First-principles data

| formula | symmetry | lab value | method | V/N [Å³/atom] |
|---|---|---|---|---|
| orthorhombic PbReO4I | Pmn21 | - | r2SCAN | 20.4 |
| orthorhombic POBr3 | Pnma | volume = 29.13 Å³/atom (diffraction) | r2SCAN+rVV10 | 27.2 |
| K2RhOs3O12 | R-3m | - | r2SCAN | 14.2 |
| SrPtZn | P63/mmc | - | r2SCAN | 23.5 |
| rhombohedral Ba2Pt5Au12 | R-3m | - | r2SCAN | 19.6 |
| LiBaLuS3 | Cmcm | - | r2SCAN | 22.9 |
| orthorhombic Sr3Zn2Ga3 | Cmcm | - | r2SCAN | 25.4 |
| cubic IrSi2 | Fm-3m | - | r2SCAN | 15.2 |
| cubic Ti3Cu3C | Fd-3m | - | r2SCAN | 12.7 |
| orthorhombic ZrMo | Imma | - | r2SCAN | 18.9 |
| orthorhombic Ti6MoNi5 | Immm | - | r2SCAN | 13.8 |
| rhombohedral K2BaPb3O8 | R3m | - | r2SCAN | 18.0 |
| tetragonal Mg2InSn | P4/mmm | - | r2SCAN | 23.1 |
| tetragonal Ti2CrMn5B2 | P4/mbm | - | r2SCAN | 11.3 |
| orthorhombic KAuTe | Pmma | KAuTe (P63/mmc): volume = 30.36 Å³/atom (diffraction) | r2SCAN+rVV10 | 32.8 |
| cubic MgPtAs | F-43m | - | r2SCAN | 18.5 |
| rhombohedral MgRh3Si7 | R-3c | - | r2SCAN | 14.7 |
| orthorhombic Au4In3Ge | Pmm2 | - | r2SCAN | 20.5 |
| monoclinic ordered KIn1.5Ga0.5Br3 | C2/m | - | r2SCAN+rVV10 | 34.3 |
| rhombohedral Ba5Sr24 | R3m | - | r2SCAN | 60.1 |
| rhombohedral ordered LiHg0.5Zn0.5F3 | R3 | - | r2SCAN | 11.1 |
| orthorhombic ordered Cs0.75Na0.25Ge | Cmcm | - | r2SCAN | 36.1 |
| orthorhombic PtS2 | Pnma | PtS2 (P-3m1): volume = 18.26 Å³/atom (diffraction) | r2SCAN | 18.6 |
| Nd2RhSi3 | P6/mmm | - | r2SCAN | 20.7 |
| monoclinic Tm3U2O10 | C2/m | - | r2SCAN+U | 12.2 |
| GdScO3 | R-3c | GdScO3 (Pnma): volume = 12.47 Å³/atom (diffraction) | r2SCAN | 12.6 |
| Ba3Bi2RuO9 | P-3c1 | - | r2SCAN | 15.7 |
| tetragonal InAs | P42/mnm | InAs (F-43m): volume = 27.79 Å³/atom (diffraction) | r2SCAN+rVV10 | 29.6 |
| monoclinic LiYI3 | P21/m | - | r2SCAN+rVV10 | 34.3 |
| tetragonal La2ScNi2 | P4/mbm | - | r2SCAN | 22.6 |
| monoclinic YMg3Co | P21/m | - | r2SCAN | 21.4 |
| monoclinic K3TbCl6 | P21/c | - | r2SCAN+rVV10 | 30.1 |